DFT results

AlB2-type TiB2 (space group P6/mmm), (11-20) surface, 7.5 Å film
functional: DFT (PBE)
computed energy band gap: 0.0 eV
expt.: bulk TiB2 (P6/mmm): band gap = 0 eV (a metal, no gap)

(0 1 0)-oriented β-TaNO surface (space group P2₁/c), 10.1 Å film
functional: HSE06@PBE
computed energy band gap: 1.7 eV
expt.: bulk TaNO (P21/c): band gap = 2.4 eV

molybdomenite (PbSeO₃), 2D form, 2 layers
functional: DFT-LDA
computed energy band gap: 3.0 eV
expt.: bulk PbSeO3 (P21/m): band gap = 3.17 eV

(1 1 0)-oriented β-PtI₂ surface, 10.3 Å film
functional: DFT (PBE)
computed energy band gap: 0.6 eV

(1 0 0)-oriented Ge2 Hf3 surface (space group P4/mbm), 14.2 Å film
functional: DFT (r2SCAN)
computed energy band gap: 0.0 eV
expt.: bulk Ge2 Hf3 (P4/mbm): band gap = 0 eV (metallic, no gap)

(0 0 1)-oriented Mg1 O6 Ta2 surface (space group P4₂/mnm), 18.4 Å film
functional: HSE06@PBE
computed energy band gap: 4.7 eV
expt.: bulk Mg1 O6 Ta2 (P42/mnm): band gap = 4.28 eV (absorption edge in optical transmission)

(0 0 1)-oriented wolframite-type NiWO₄ surface, 9.8 Å film
functional: hybrid DFT (HSE06)
computed energy band gap: 3.3 eV
expt.: NiWO4 (P2/c): optical gap = 3.0 eV (from a Tauc plot that assumes an indirect gap, at room temperature, by optical absorption, on a platelet of compacted powder)

(0 1 0)-oriented Ge3 Si2 Sn1 surface (space group Imm2), 12.1 Å film, hydrogen-capped
functional: DFT (PBEsol)
computed energy band gap: 0.5 eV

wurtzite BP (space group P63mc), (10-10) surface, 8.3 Å film
functional: DFT (r2SCAN)
computed energy band gap: 0.9 eV
expt.: bulk BP (adamantine, F-43m): band gap = 2.0 eV (300 K)

ScAlO3 (space group R32)
functional: DFT (PBEsol)
computed energy band gap: 4.4 eV

In3 P1 Sb2 (space group Pmm2)
functional: AM05
computed energy band gap: 0.0 eV

K4 Pd1 Pt1 (space group R-3m)
functional: HSE06@PBE
computed energy band gap: 1.1 eV

(1 1 0)-oriented O2 Si1 surface (space group C222₁), 4.3 Å film
functional: rev-vdW-DF2
computed energy band gap: 5.5 eV
expt.: bulk O2 Si1 (phase not stated): band gap = 9.0 eV (indirect)

Sn4Ge4Te9S3 (space group P1)
functional: PBE0
computed energy band gap: 1.5 eV

GaAl2InO6 (space group Cm)
functional: mBJ
computed energy band gap: 4.0 eV

Al1 P1, 2D form
functional: DFT (PBEsol)
computed energy band gap: 2.3 eV

KRb5F6 (space group C2/m)
functional: HSEsol
computed energy band gap: 7.7 eV

Li4PH (space group I41/a)
functional: vdW-DF2
computed energy band gap: 1.4 eV

Ni1 Si2 (space group P-3m1)
functional: revPBE
computed energy band gap: 0.0 eV

4H-PbI2 (space group P63mc), sheet, 2 layers
functional: PBE0@PBE
computed energy band gap: 3.8 eV
expt.: PbI2 (P63mc): optical gap = 2.58 eV (nanostructure, 3 layers, 3 nm, 4 K, exciton photoluminescence peak wavelength)

ordered SnS₀.₅Se₀.₅ (space group Pmc2₁), 2D form, 2 layers
functional: HSE06@PBE
computed energy band gap: 1.4 eV

(1 1 0)-oriented Co2 Fe1 Ni3 surface (space group P4mm), 5.2 Å film
functional: AM05
computed energy band gap: 0.0 eV

ferroelectric LiNbO3 (space group R3c)
functional: DFT (PBEsol)
computed energy band gap: 3.5 eV
expt.: band gap = 4.0 eV (approximate)

Al2 O3, film, in (0001) orientation,, about 11 Å thick, with In for the outermost Al
functional: HSE06@PBE
computed energy band gap: 3.7 eV